crystal  space group  case  method  remark  result
B4O5S  No. 1  -  r2SCAN+rVV10  -  volume per atom 12.5 Å³ per atom
CsCuHfBr6  P1  -  r2SCAN+rVV10  -  theoretical density 5.03 g/cm³; signed distance to the hull of all other phases (positive above) 21 meV/atom; cohesive energy per atom 3.73 eV per atom
NaZnAlF6  No. 74  -  r2SCAN  -  theoretical density 3.06 g/cm³; signed distance to the hull of all other phases (positive above) 41 meV/atom; cohesive energy per atom 4.50 eV per atom
Cd2P2O7  No. 12  ion: Mn2+  a hybrid's calculation of manganese's light (HSE06 ΔSCF on r2SCAN+U's structure, scaled to measurement)  -  Mn²⁺ emission energy 2.15 eV
UPt5  No. 216  -  r2SCAN  -  maximum atomic magnetic moment μ_max 1.62 μ_B; saturation magnetization 0.14 T; magnitude of the spin polarisation P at the Fermi energy 4 %
antiperovskite La3InO  Pm-3m  -  r2SCAN  -  volume per atom 26.3 Å³ per atom
(H3O)Br  No. 160  -  DD-r2SCANH with spin-orbit coupling  -  computed bandgap energy 7.57 eV
GaSb:Zn ([Zn] = 10^19.27 cm⁻³, growth temperature 400 °C, anion share 0.5)  -  -  Ours   (r2SCAN)  an upper limit  log10 of the compensating charge density in cm⁻³ 12
YCdSn  Pnma  -  PBEsol  -  total magnetic moment per atom 0.00 μB per atom
(01-18)-oriented Lu2Nb2CN3 surface  No. 166  -  PBE  -  surface energy γ 1.23 J/m^2
monoclinic InGaO3  No. 12  -  r2SCAN+rVV10  -  enthalpy of formation -2.02 eV per atom
Ba4B2ON4  No. 12  -  r2SCAN  -  total magnetic moment per atom 0.00 μB per atom
(211)-oriented Sc3ZnO surface  No. 221  -  r2SCAN  -  surface energy γ 1.67 J/m^2
(010)-oriented LaRh surface  No. 63  -  PBE  -  work function φ 2.78 eV
CuGeI3  No. 6  -  r2SCAN+rVV10  -  theoretical density 5.34 g/cm³; cohesive energy per atom 2.73 eV per atom
WS2, doped with 10^19.87 cm⁻³ Nb, grown at 900 °C with anion share 1  -  -  VASP (PBEsol)  -  common logarithm of the number of holes per cubic centimeter 19.87; acceptor ionisation energy 0.110 eV; log₁₀ of the solubility C_sol in cm⁻³ 20.74; supersaturation of the dopant -0.503 eV